Computed values

When SnFe3Ge2 (space group P-6m2, No. 187) (magnetic ordering: ferromagnetic) is calculated with r2SCAN, the calculated energy band gap is 0.0 eV.
We ran PBE on PtAg2Cu3 (space group P4mm, No. 99) and found that its DOS at EF is 0.299 states/eV per atom.
When MnFePtNi9 (space group P4mm) (+2% biaxial strain in the (110) plane) is calculated with PBEsol, the net magnetic moment μ is 1.0 μB per atom.
Experimentally, HgSO4 (Pmn21) has a = 6.572, b = 4.778, c = 4.812 Å (diffraction, on the paper's own axes). We ran PBE on HgSO4 (mercuric sulfate) (space group Pmn21, No. 31) (remark: doubtful) and found that its average nearest-neighbor distance is 1.612 Å, its cell parameter a is 6.543 Å, its cell length b is 5.049 Å, its cell length c is 5.076 Å and its mean bond length between the Hg site and its 6 nearest neighbours is 2.531 Å.
We ran PBEsol on PtPd3SiGe3 (space group Pm, No. 6) and found that its heat of formation is -0.5 eV/atom.
When PbSi5N8 (space group Pm) is calculated with GFN1-xTB (tight binding), the elastic-constant Debye temperature TD is 542.4 K.
We ran GFN1-xTB (tight binding) on In6GaAlN8 (space group P3m1) and found that its Voigt–Reuss–Hill shear modulus is 33.03 GPa, its modulus of elasticity (Hill average) is 87.33 GPa, its elastic stiffness c11 is 130.1 GPa, its elastic stiffness c12 is 60.27 GPa, its elastic stiffness c13 is 52.58 GPa and its elastic stiffness c33 is 145.2 GPa.
When Li2PbWO6 (space group P4/m, No. 83) (at the lattice parameters of Li2GeWO6) is calculated with PBEsol, the calculated energy band gap is 1.0 eV.
When AuCo4GaS8 (space group F-43m) is calculated with PBE (remark: doubtful), the static dielectric constant κ is 22.
As measured, Cu2Cd (P63/mmc) has a = 5, c = 16.17 Å (MgNi2 type). When Cu2Cd (space group P63/mmc, No. 194) is calculated with PBEsol, the cell parameter a is 4.969 Å, the cell length c is 15.86 Å, the D_calc is 9.383 g/cc, the average nearest-neighbor distance is 2.585 Å, the shortest Cu–X distance (X in the first shell) is 2.448 Å and the d_max from Cu to its first coordination shell is 2.899 Å.
When ordered SbCl0.5Br2.5 (space group Amm2, No. 38) is calculated with PBE, the direction-averaged hole mass mh (harmonic mean) is 1.380 m0.
We ran MACE-MPA-0 (machine-learned potential) on ordered In0.75Ga0.25Te (space group I422, No. 97) (at p = 0.5 GPa) and found that its atomic volume is 32 Å³ per atom.
When CaZnTe2Se8 (space group I-4) (at 4 GPa) is calculated with PBE, the N(E) within ~0.4 eV of EF is 0.465 states/eV per atom.
We ran PBE+D3(BJ) on TaMoS2Se2 (space group P-6m2, No. 187) (+3% uniaxial deformation along [1-100], cell otherwise fixed) and found that its average nearest-neighbor distance is 2.501 Å, its shortest Mo–X distance (X in the first shell) is 2.533 Å and its d_max from Mo to its first coordination shell is 2.552 Å.
We ran r2SCAN on MgVF5 (space group C2/c, No. 15) and found that its maximum local spin moment is 1.870 μ_B.
We ran PBEsol on Ga5BAs6 (space group P3m1, No. 156) (biaxially strained by +1.5% in the (10-10) plane) and found that its atomic volume is 22 Å³ per atom.
When FeIrNi2 (space group Fm-3m) is calculated with PBE (remark: doubtful: a missing or small moment may come from starting with too little spin, or none), the D_calc is 12.88 g/cc, the average nearest-neighbor distance is 2.483 Å, the cell parameter a is 5.734 Å and the mean bond length between the Ir site and its 8 nearest neighbours is 2.483 Å.
When ordered TiMoS1.5Se2.5 (space group P3m1, No. 156) (at the lattice parameters of W2Mo2S3Se5) is calculated with PBE+D3(BJ), the average nearest-neighbor distance is 2.459 Å and the mean bond length between the Ti site and its 6 nearest neighbours is 2.488 Å.
Experimentally, Bi2O2Se (I4/mmm) has a volume of 18.49 Å³/atom (diffraction). When Bi2O2Se (bismuth oxyselenide) (space group I4/mmm, No. 139) is calculated with PW91, the atomic volume is 19 Å³ per atom.
We ran PBE on Ge2SiN4 (space group R3m, No. 160) (biaxially strained by -1.5% in the (0001) plane) and found that its direction-averaged hole mass mh (harmonic mean) is 0.699 m0 and its mean in-plane normal stress in the tension-positive convention is -9.927 GPa.
We ran PBE on a two-dimensional structure of BiSb3Te6 and found that its cell parameter a is 4.322 Å, its cell length b is 24.63 Å, its average nearest-neighbor distance is 2.869 Å and its thickness between the outermost atoms is 4.226 Å.
When Fe2Co3Pt3 (space group P-4m2, No. 115) is calculated with EAM (force field), the incompressibility is 203 GPa.
We ran LAK on SrAgSBr (space group P4/nmm, No. 129) (remark: doubtful) and found that its direction-averaged hole mass mh (harmonic mean) is 1.295 m0.
When ordered Sn0.5Si1.5GeC (space group Cmm2, No. 35) is calculated with PET-OMAD-S (machine-learned potential), the incompressibility is 102 GPa.